Calculated properties

trigonal Cd3 S2 Te1 in No. 156, neutral cadmium vacancy (V_Cd) (next to 4 S), cell size N_atoms = 24 by DFT-PBEsol → calculated largest energy gap near the Fermi level 0.630 eV, calculated ε(lowest unoccupied) − ε(highest occupied) 0.000 eV
rhombohedral Fe-Ni compound Fe2Ni5(11-20) surface in No. 166, 4.9 Å slab by DFT-PBEsol → work function Φ 4.5 eV
kesterite CZTSe, substitutional nickel on the tin site (Ni_Sn), 1 out of 5 by DFT-HSE06 → calculated largest energy gap near the Fermi level 0.333 eV, calculated ε(lowest unoccupied) − ε(highest occupied) 0.000 eV, M_tot per cell 2.002 Bohr magnetons, largest atomic spin magnetic moment 1.512 Bohr magnetons [experiment: undoped Cu2ZnSnSe4 (kesterite, I-4): band gap 1.0 eV (approximate value)]
monoclinic tin sulfide (Sn5S6) in No. 12, (010) surface, 11.2 Å slab by optB86b-vdW → electron affinity (EA) 4.5 eV
rhombohedral As4 Ga4 In1 N1 in No. 160 by DFT-r2SCAN → a-axis length 3.919 Å, c-axis length 47.83 Å
Sr2SnO4 in P42/ncm, Br substituting for O (site 3 of 3), 1 in 16 by DFT-r2SCAN → calculated largest energy gap near the Fermi level 2.442 eV, calculated ε(lowest unoccupied) − ε(highest occupied) 0.000 eV [experiment: undoped Sr2SnO4 (Cmce): optical gap 4.6 eV (roughly, at an unstated temperature, by optical absorption)]
monoclinic Cd1 Cu2 S3 Se1 Si1(010) surface in No. 8, 11.6 Å slab by DFT-HSE06 → electron affinity (EA) 3.9 eV
rhombohedral tungsten titanium vanadium carbide (WTi2VC4) in No. 166, substitutional zirconium on the tungsten site (Zr_W), 1 out of 4 by DFT-PBEsol → substitution energy E_sub -1.3 eV
hexagonal Ca-Pt-In compound Ca3Pt2In3(10-10) surface in No. 189, 6.4 Å slab by DFT-HSE06 (remark: doubtful: it includes the strain energy of another functional's geometry) → γ_surf 0.9 J/m²
monoclinic B2 F8 Sr1 in No. 12, substitutional aluminum on the boron site (Al_B), 1 out of 8 by DFT-HSE06 → calculated largest energy gap near the Fermi level 10.28 eV, calculated ε(lowest unoccupied) − ε(highest occupied) 10.28 eV
tetragonal Ti-Pd compound TiPd2 in No. 139, substitutional nickel on the palladium site (Ni_Pd), 1 out of 18 by DFT-r2SCAN → substitution energy E_sub 0.5 eV
rhombohedral manganese zinc carbide (Mn2ZnC) in No. 160, (11-20) surface, 5.6 Å slab by DFT-HSE06 → calculated energy band gap 0.0 eV
tetragonal W-Al compound WAl(001) surface in No. 129, 11.6 Å slab by r2SCAN+SOC → mean density of states in a window of roughly ±0.2 eV centred on EF 0.151 states/eV per atom
α-lithium nitridovanadate, neutral nitrogen-on-lithium antisite defect (N_Li) (next to 4 Li, 4 N and 2 V), 48-atom simulation cell, with respect to the elemental phases by DFT-PBEsol → formation energy E_f 3.2 eV
trigonal As1 Hf1 P1 Ti1(11-20) surface in No. 164, 7.2 Å slab by DFT-r2SCAN → work function Φ 4.2 eV
rhombohedral gallium aluminum phosphide (GaAl6P7) in No. 146, substitutional titanium on the aluminum site (Ti_Al) (site 2 of 2), 1 out of 12 by DFT-HSE06 → calculated ε(lowest unoccupied) − ε(highest occupied) 1.693 eV, M_tot per cell 1 Bohr magnetons, largest atomic spin magnetic moment 0.850 Bohr magnetons